formula	symmetry	system	measured	method	remark	result
HgSnS	Pmn21	-	-	HSE06 hybrid DFT	-	calculated minimum direct band gap 1.255 eV
BaSb	#189	-	-	HSE06 hybrid DFT	-	calculated minimum direct band gap 1.184 eV
aluminum niobate	#65	+1.5% uniaxial strain along [100]	-	HSE06 hybrid DFT	-	calculated minimum direct band gap 2.990 eV; strain energy per atom 3.917 meV per atom; uniaxial stress σ (positive in tension) 8.841 GPa
sodium antimonite	#15	-	-	HSE06 hybrid DFT	-	calculated minimum direct band gap 2.332 eV
BaBeSnO₄	#8	-	-	AM05	-	calculated minimum direct band gap 2.929 eV
Ba4SrAu2S7O	Cm	+1.5% biaxial strain in the (100) plane	-	RS-DDH	-	calculated minimum direct band gap 1.411 eV
Li₂MgBr₄	#65	-	-	PBE0	-	calculated minimum direct band gap 6.538 eV
Sc2InAlN4	R-3m	-1.5% biaxial strain in the (0001) plane	-	r2SCAN meta-GGA	-	calculated minimum direct band gap 2.385 eV
rock-salt zinc oxide	-	+0.75% uniaxial strain along [001]	unstrained ZnO (P63mc): band gap = 3.2 eV (bulk)	GW (G₀W₀@HSE06)	-	calculated minimum direct band gap 4.319 eV
Sr2CaGaN3	P4/mmm	+3.6% shear strain between [110] and [001]	-	r2SCAN0	-	calculated minimum direct band gap 1.236 eV; strain energy per atom 2.199 meV per atom; tangential stress 1.068 GPa
Mg₂Hg₂ZnTe₅	#160	-	-	GGA-PBEsol	-	calculated minimum direct band gap 0.300 eV
indium monoxide	#139	-	-	GLLB-SC	-	calculated minimum direct band gap 1.569 eV
Sr₄SbCl₅	#71	-	-	r2SCAN meta-GGA	-	calculated minimum direct band gap 1.664 eV
FrK₂I₂Br	#8	-	-	r2SCAN0	-	calculated minimum direct band gap 5.578 eV
Ga₃B₄P₇	#119	at 1.5 GPa	-	AM05	-	calculated minimum direct band gap 0.292 eV
CdHfO3	R-3	+0.8% biaxial strain in the (10-10) plane	-	r2SCAN meta-GGA	-	calculated minimum direct band gap 3.648 eV
Mg2Cd3Te5	R3m	-2% biaxial strain in the (10-10) plane	Cd0.6Mg0.4Te (alloy, F-43m): band gap = 2.35 eV (film, 5 K)	MS0	-	calculated minimum direct band gap 1.419 eV
CaSnN₂	#122	-	CaSnN2 (R-3m): band gap = 2.3 eV (UV-vis diffuse reflectance)	DFT-LDA	-	calculated minimum direct band gap 1.261 eV
barium aluminum niobate	#225	+3% uniaxial strain along [111]	-	HSE06 hybrid DFT	-	calculated minimum direct band gap 4.326 eV
SnGeSTe	#160	+0.8% biaxial strain in the (0001) plane	-	evGW0@r2SCAN	doubtful: the gap is so narrow that the bands may be crossed or inverted	calculated minimum direct band gap 0.092 eV
TiSnPtS₆	#146	-	-	HSEsol+SOC	-	calculated minimum direct band gap 1.746 eV
Na₆OPo₂	#164	-	-	DD-r2SCANH	-	calculated minimum direct band gap 2.353 eV
Be₂SnSiAs₄	#82	-0.8% biaxial strain in the (110) plane	-	vdW-DF-cx	-	calculated minimum direct band gap 0.932 eV
Ra₂LuBiO₆	#225	-	-	GGA-PBEsol	-	calculated minimum direct band gap 1.625 eV
Ba₂Nb₂O₇	#12	at 16 GPa	-	r2SCANh	-	calculated minimum direct band gap 3.936 eV
YBS3	C2/m	+0.75% biaxial strain in the (001) plane	-	MVS	-	calculated minimum direct band gap 2.323 eV
LiScRhAs	F-43m	-	-	r2SCAN50	-	calculated minimum direct band gap 3.069 eV
Li₂GeSe₃	#44	-	-	B3LYP	-	calculated minimum direct band gap 1.891 eV
Al₂PAs	#115	-2% biaxial strain in the (110) plane	-	r2SCAN0	-	calculated minimum direct band gap 2.869 eV
AgCu2PS4	Pmn21	+0.8% uniaxial strain along [010]	-	GW (G₀W₀@HSE06)	-	calculated minimum direct band gap 2.531 eV
SrMg₂Bi₂	#139	-	-	MN15-L	doubtful: the gap is so narrow that the bands may be crossed or inverted	calculated minimum direct band gap 0.475 eV
CsIrSe₂	#164	-	-	AK13	-	calculated minimum direct band gap 1.849 eV